Computed values

## AgAsO3 (C2/c)
r²SCAN results
volume per atom: 14 A^3/atom
experiment: AgAsO3 (Pca21): volume = 13.57 Å³/atom (diffraction)